Calculated properties

Ta2TiCN2 (Ama2) by r2SCAN -> formation energy from the elements -1.1 eV atom⁻¹
B4AlSb3As2 (Imm2), ε = +2.25% along [001], all other strain components zero by HSE06 -> computed E_g 0.0 eV
ilmenite NiTiO3 (R-3), -0.5% uniaxial strain along [0001] by SCAN+rVV10 (remark: not the ground state) -> computed E_g 2.3 eV
K2CdBr2Cl2 (C2/m) by HSE06 (remark: without LO-TO splitting) -> highest Γ-point phonon frequency 232 cm⁻¹
L12 trinickel silicide by optB86b-vdW -> N(E) within ~0.2 eV of E_F 0.567 states/eV per atom, average v_F 1.477 10⁵ m/s
TiMoN2 (Pmmn) by PBEsol -> N(E) within ~0.2 eV of E_F 0.213 states/eV per atom, Hill shear modulus 215.4 GPa, Young's modulus (Voigt–Reuss–Hill average) 532.7 GPa, Poisson's ratio (Voigt–Reuss–Hill average) 0.237, v_L (polycrystal) 9.104 km s⁻¹, isotropic aggregate V_S 5.347 km s⁻¹
gallium(III) nitride (R3m), under 5 GPa by PBEsol (remark: without LO-TO splitting) -> highest Γ-point phonon frequency 724 cm⁻¹; vs measured: GaN (F-43m) at ambient pressure: highest zone-centre phonon 552 cm⁻¹
Hf2SiS6 (P-31m) by r2SCAN+D3(BJ) -> theoretical density 5.000 g/cm3, mean nearest-neighbor separation 2.378 Å, cell parameter a 6.130 Å, c-axis lattice parameter 5.892 Å, Si–neighbour distance averaged over the 6 closest atoms 2.335 Å, Hf–neighbour distance averaged over the 6 closest atoms 2.530 Å